Calculated properties

In experiments on unstrained CaTiO3 (orthorhombic perovskite, Pnma), the smallest direct gap is 3.5 eV (Gamma-Gamma, approximate). With SCAN0, we obtain for tetragonal calcium titanium oxide (ε_[001] = -0.75%, uniaxial) a calculated minimum vertical band gap of 4.911 eV.

With r2SCAN, we obtain for rhombohedral ordered InAs0.2Sb0.8 (#160) (biaxial ε_∥ = +4.5%, (0001) plane) a V/N of 36.1 Å³/atom.

With rev-vdW-DF2, we obtain for monoclinic TiSn3S4Se4 (#6) (ε_[010] = +3%, uniaxial) a calculated energy band gap of 0.00 eV.

Calculations on rhombohedral Ta7Cr (#166) with optB88-vdW yield a mean density of states in a window of roughly ±0.2 eV centred on E_F of 1.256 states/eV per atom.

With HSE06, we obtain for monoclinic RbNaZn3O4 (#8) a calculated energy band gap of 2.90 eV.

With PBEsol, we obtain for rhombohedral YCuAl4Ge2 (#166) a stiffness matrix element C33 of 161.0 GPa, a stiffness matrix element C44 of 60.58 GPa, a ν_H of 0.235, a longitudinal acoustic velocity (polycrystalline average) of 6.006 km s⁻¹, a shear sound speed (polycrystalline) of 3.534 km s⁻¹ and a Debye temperature from elastic constants of 441.0 K.

With PBEsol+DMFT, we obtain for cubic TaRu2In (#225) a maximum dynamically screened moment of a d shell in the paramagnetic state of 0.053 μB, a highest instantaneous on-site magnetic moment of the d electrons of 1.461 μB and a m*/m_band of 1.149.

With r2SCAN+rVV10, we obtain for InAl3STe5 (Cm) a V/N of 30.1 Å³/atom.

With N12, we obtain for tetragonal CClN (#107) (remark: doubtful: it includes the strain energy of another functional's geometry) an E_form of 0.33 eV atom⁻¹.

With WC, we obtain for L12 Pt3In (#221) (+1.6% axial strain along [110] at fixed cross-section) a mean density of states in a window of roughly ±0.2 eV centred on E_F of 0.782 states/eV per atom and a ⟨v_F⟩ of 3.853 10⁵ m/s.

Calculations on tetragonal La2CdZnSb2O2 (#115) with HSE06 yield a CBM effective mass of 0.20 m₀.

With MS-B86bl, we obtain for tetragonal NbPt6Zn (#123) a mean density of states in a window of roughly ±0.4 eV centred on E_F of 0.485 states/eV per atom.

Calculations on rhombohedral In4NSb3 (#160) (4.5 GPa) with HSE06 yield a V/N of 27.6 Å³/atom.

With PBEsol+DMFT, we obtain for inverse Heusler Fe2CoGe a maximum dynamically screened moment of a d shell in the paramagnetic state of 2.467 μB and a highest instantaneous on-site magnetic moment of the d electrons of 2.689 μB.

With GW (G₀W₀@r2SCAN), we obtain for rhombohedral InGa6As7 (#160) (biaxial ε_∥ = -1.6%, (0001) plane) a calculated energy band gap of 1.18 eV.

Measurements on Ba2BiTaO6 (R-3) find a band gap of 3.2 eV (film, 40 nm, optical absorption). Calculations on monoclinic Ba2BiTaO6 (#12) (ε_[001] = +0.75%, uniaxial) with TASK yield a calculated energy band gap of 3.42 eV.

Calculations on trigonal MgHg5S3Te3 (#156) with MACE-MPA-0 (machine-learned potential) (remark: without LO-TO splitting) yield a highest-frequency Γ mode without LO–TO splitting of 306 1/cm.

Calculations on Sc5SnSe4 (I4/m) with r2SCAN yield an E_form of -1.59 eV atom⁻¹.

Calculations on tetragonal AgPd5Cd2 (#139) with r2SCAN yield a V/N of 16.3 Å³/atom.

With PBEsol, we obtain for trigonal Hf2PtNi3Al2 (#156) a mean density of states in a window of roughly ±0.2 eV centred on E_F of 0.591 states/eV per atom.

With r2SCAN, we obtain for monoclinic La4BiSbSe2 (#10) a compression modulus of 61 GPa.

With HSE06, we obtain for cubic CrTl (#227) a lowest zone-centre optic mode frequency (negative when imaginary) of 78.63 1/cm.

Calculations on monoclinic CdBi2O4 (#12) with PBEsol+D3(BJ) (remark: doubtful) yield a CBM effective mass of 0.85 m₀.

With GW (G₀W₀@HSE06), we obtain for monoclinic Ag4C4N4Te3S (#6) a calculated energy band gap of 3.26 eV.